First-principles data

RPBE predicts that the (1 1 0) face of iron cobalt boride (FeCo2B) [Pnma] has an adsorption energy of intact H2S (RPBE) of -0.45 eV.
DFT-r2SCAN gives YAlN2 [Pmc21] a magnetization M of 0.00 μB/atom.
r2SCAN+rVV10 predicts that TmOCl [R-3m] has a self-trapped hole (STH) level above E_v of 1.39 eV and a self-trapping energy of the hole polaron of 0.389 eV.
r2SCAN+rVV10 predicts that a neutral O vacancy in TbCoO3 [Pnma] (remark: 4f moments left out) has a change in total supercell magnetisation on introducing a vacancy of 6 μB.
DFT-r2SCAN predicts that Zr7GeV16O56 [R-3] has an atomic volume of 16.9 A^3/atom.
RPBE predicts that the (20-1) surface of AgZn4 [P21/m] (remark: relaxed again to a volume 9% larger than its try's) has a RPBE-calculated oxygen adsorption energy ΔE_O* of 0.64 eV, a ΔE_ads(CO) at the RPBE level of 0.00 eV and a ΔE(*O) − ΔE(*CO) (GGA-RPBE) of 0.65 eV.
DFT-r2SCAN predicts that lanthanum nickel oxide (LaNiO3) [Pnma] has an atomic volume of 11.3 A^3/atom. Experimentally, LaNiO3 (R-3c) has a volume of 11.25 Å³/atom (diffraction).
DFT-r2SCAN gives Lu7Nb8CrC16 [P-1] (no spin) a ΔE_f of -0.57 eV per atom.
DFT-r2SCAN predicts that lutetium tungsten nitride (LuWN3) [C2/c] has an atomic volume of 14.9 A^3/atom.
r2SCAN+rVV10 gives a C6O3N6(1 2 -2) slab [P21] an E_surf of 0.16 J/m².
RPBE predicts that the (3 0 1) face of palladium telluride (Pd8Te) [I4/mmm] has a RPBE-calculated hydrogen adsorption energy ΔE_H* of -0.43 eV, a ΔE_ads(CO) at the RPBE level of -1.592 eV and a ΔE(*H) − ΔE(*CO) (GGA-RPBE) of 1.16 eV.
DFT-r2SCAN predicts that the (0 2 1) face of strontium gold oxide (SrAuO2) [C2/m] has an E_surf of 0.79 J/m².
r2SCAN+rVV10 predicts that K2Ba8O10 [P1] has an atomic volume of 21.1 A^3/atom.
the study of a defect (r2SCAN, along one configuration coordinate) gives a Bi-for-S substitution (Bi_S) in Cd5OS4 [I-4m2] a full width at half height of the defect luminescence band at 300 K of 0.36 eV and a defect Huang-Rhys factor S of 14.3.
DFT-r2SCAN predicts that the (0 1 0) face of gadolinium aluminum molybdenum oxide (Gd8Al7MoO24) [P-1] (remark: may be polar) has an E_surf of 1.72 J/m².
DFT-r2SCAN gives Mn5Al [P-3m1] (elements: metals) a lowest formation energy of an A_B + B_A antisite defect pair of 0.14 eV.
r2SCAN+rVV10 gives Cu2ZnSnSe4 [I-42m] a ΔE_f of -0.46 eV per atom. Measurements on Cu2ZnSnSe4 (I-4) find a formation enthalpy of -391.91 kJ/mol, or -0.50773 eV/atom (298 K, calorimetry from elements).
r2SCAN+rVV10 predicts that the (10-11) surface of CdIn4As4S [R3m] has an E_surf of 0.87 J/m².
DFT-r2SCAN gives intermetallic Ca2Ag5Zn5 [Pmmm] a magnetization M of 0.00 μB/atom.
DFT-r2SCAN predicts that intermetallic Ti6ZnGa [Pmm2] has a ΔE_f of -0.13 eV per atom.
DFT-r2SCAN gives the (110) surface of Ta3N5 [Cmcm] an ionization energy of 5.71 eV. In experiments on Ta3N5 (orthorhombic, Cmcm), the ionisation energy is 6.2 eV (nanostructure, UPS).
optB86b-vdW gives magnesium selenate [Cmcm] a ρ of 3.79 g/cm3 and a signed distance to the hull of all other phases (positive above) of -25 meV/atom.
DFT-r2SCAN gives the (0001) surface of Ca2Rh3Si [R-3m] (remark: on (0001), next to Ca and Rh) an energy barrier for dissociating gaseous N2 on the surface (r²SCAN) of 0.34 eV, a r2SCAN activation energy for dissociation of adsorbed N2 of 1.49 eV and a N2 dissociation TS energy (r2SCAN) of 0.34 eV.
DFT-r2SCAN gives Tb2Ni2Zn [Immm] an atomic volume of 18.1 A^3/atom.
r2SCAN+rVV10 predicts that titanium sulfide (TiS5) [Cmcm] has a ΔE_f of -0.67 eV per atom.
DFT-r2SCAN gives a neutral Fe vacancy (V_Fe) in iron cobalt germanide (FeCo14Ge) [P4/mmm] a change in total supercell magnetisation on introducing a vacancy of -2.12 μB.
DFT-r2SCAN predicts that LiNbO3-type zinc metastannate has a flatness of the equilibrium crystal shape of 1.04.
DFT-r2SCAN predicts that nickel zirconium germanide (Ni2ZrGe) [P21/c] has a ρ of 8.19 g/cm3, a signed distance to the hull of all other phases (positive above) of 69 meV/atom, a cohesive energy (E_coh) of 5.32 eV per atom and a DOS at E_F of 0.41 per eV per atom.
DFT-r2SCAN gives yttrium aluminum selenide (YAlSe3) [Pm] a theoretical smallest direct band-gap energy E_g,dir of 2.15 eV.
r2SCAN+rVV10 gives TiSrGeO5 [P21/c] a magnetization M of 0.00 μB/atom.
r2SCAN+U+rVV10 predicts that bunsenite (nickel(II) oxide) has a ρ of 6.84 g/cm3 and a signed distance to the hull of all other phases (positive above) of -96 meV/atom. Measurements on it find a density of 6.8 g/cm³ (crystallised).
DFT-r2SCAN gives the (061) surface of Zr2Zn2In [Cmmm] an electron work function of 4.08 eV.